Computed values

Q: What does PBEsol+D3(BJ) give for orthorhombic sodium antimonide (space group Pmm2) (using the Ag₃Sb cell parameters) (remark: doubtful)?
A: The near-Fermi-level density of states (DOS, window half-width ≈ 0.2 eV) is 0.257 states/eV per atom.

Q: What does LDA give for 1T-titanium diselenide (space group P3̄m1) (at p = 3 GPa)?
A: The near-Fermi-level density of states (DOS, window half-width ≈ 0.2 eV) is 0.341 states/eV per atom and the Fermi-surface average of vF is 4.081 10⁵ m/s.

Task: estimate the PBE result for orthorhombic Sn₈PtPd (space group C222) (ε = +3% along [100], all other strain components zero) (remark: doubtful).
Answer: near-Fermi-level density of states (DOS, window half-width ≈ 0.2 eV) 0.441 states/eV per atom

Q: What does PBEsol give for tetragonal copper indium oxide (space group P4mm) (at p = 16 GPa)?
A: The near-Fermi-level density of states (DOS, window half-width ≈ 0.2 eV) is 0.253 states/eV per atom and the Fermi-surface average of vF is 6.248 10⁵ m/s.

Task: estimate the r2SCAN result for rhombohedral WTiCB (space group R3m).
Answer: near-Fermi-level density of states (DOS, window half-width ≈ 0.2 eV) 0.353 states/eV per atom and Fermi-surface average of vF 4.812 10⁵ m/s

Task: estimate the PBEsol result for B2 CaCd (space group Pm-3m).
Answer: near-Fermi-level density of states (DOS, window half-width ≈ 0.2 eV) 0.642 states/eV per atom and Fermi-surface average of vF 7.032 10⁵ m/s

Task: estimate the MS2 result for rhombohedral Ag₄AsF (space group R3̄m).
Answer: near-Fermi-level density of states (DOS, window half-width ≈ 0.2 eV) 0.176 states/eV per atom

Task: estimate the r2SCAN+rVV10 result for hexagonal CrTiN₂ (space group P6̄m2) (at p = 4 GPa).
Answer: near-Fermi-level density of states (DOS, window half-width ≈ 0.2 eV) 0.290 states/eV per atom, Fermi-surface average of vF 2.170 10⁵ m/s and spin polarisation in the vicinity of the Fermi level 35.75 %

Q: What does LAK give for tetragonal AlCoFe₂ (space group P4/mmm) (+4.5% shear deformation between [110] and [001])?
A: The near-Fermi-level density of states (DOS, window half-width ≈ 0.2 eV) is 0.753 states/eV per atom, the Fermi-surface average of vF is 3.015 10⁵ m/s, the spin polarisation in the vicinity of the Fermi level is -63.31 % and the largest local spin magnetic moment μ_spin is 2.627 Bohr magnetons.

Q: What does PBE give for fcc palladium?
A: The near-Fermi-level density of states (DOS, window half-width ≈ 0.2 eV) is 2.227 states/eV per atom, the Fermi-surface average of vF is 2.757 10⁵ m/s, the GH is 42.71 GPa, the polycrystalline Young's modulus (Hill) is 118.2 GPa, the C11 is 200.2 GPa and the C12 is 152.5 GPa.
In the lab, Pd (Fm-3m) shows a shear modulus of 48.1 GPa (293 K), a Young's modulus of 124 GPa (fcc), a C11 of 227.1 GPa (cubic, single crystal) and a C12 of 176 GPa (cubic, single crystal).

Task: estimate the RPBE result for tetragonal Al₄RhPt (space group P4/mmm) (uniaxially strained by +1.5% along [100]).
Answer: near-Fermi-level density of states (DOS, window half-width ≈ 0.2 eV) 0.422 states/eV per atom

Q: What does revPBE give for tetragonal Co₃RhFe₄ (space group P4/mmm)?
A: The near-Fermi-level density of states (DOS, window half-width ≈ 0.2 eV) is 0.784 states/eV per atom, the spin polarisation in the vicinity of the Fermi level is -61.31 % and the largest local spin magnetic moment μ_spin is 2.871 Bohr magnetons.

Task: estimate the PBEsol result for hexagonal LuHf (space group P6̄m2) (using the HfZr cell parameters).
Answer: near-Fermi-level density of states (DOS, window half-width ≈ 0.2 eV) 1.251 states/eV per atom and Fermi-surface average of vF 2.791 10⁵ m/s

Task: estimate the PBEsol result for a sheet of HfSnS2Se2 (on the lattice of HfTiS2Se2).
Answer: near-Fermi-level density of states (DOS, window half-width ≈ 0.2 eV) 0.182 states/eV per atom

Q: What does PBEsol give for NdOCl (space group P4/nmm)?
A: The near-Fermi-level density of states (DOS, window half-width ≈ 0.2 eV) is 1.915 states/eV per atom, the spin polarisation in the vicinity of the Fermi level is 100 % and the largest local spin magnetic moment μ_spin is 2.856 Bohr magnetons.

Task: estimate the optB88-vdW result for gamma′-trinickel aluminide (uniaxially strained by +2.4% along [001]).
Answer: near-Fermi-level density of states (DOS, window half-width ≈ 0.2 eV) 0.909 states/eV per atom, Fermi-surface average of vF 2.393 10⁵ m/s, spin polarisation in the vicinity of the Fermi level -38.19 % and largest local spin magnetic moment μ_spin 0.229 Bohr magnetons
In experiments on unstrained Ni3Al (cubic Cu3Au type (L1_2), Pm-3m), the ordered moment is 0.075 μB (for Ni, magnetisation).